Benchmark for C12H26Cl4N2O2Pt (P-1)

Volume. Experiment gives 10.80 Å³/atom (293 K, diffraction). Calculations give 10.18 Å³/atom with r²SCAN+rVV10.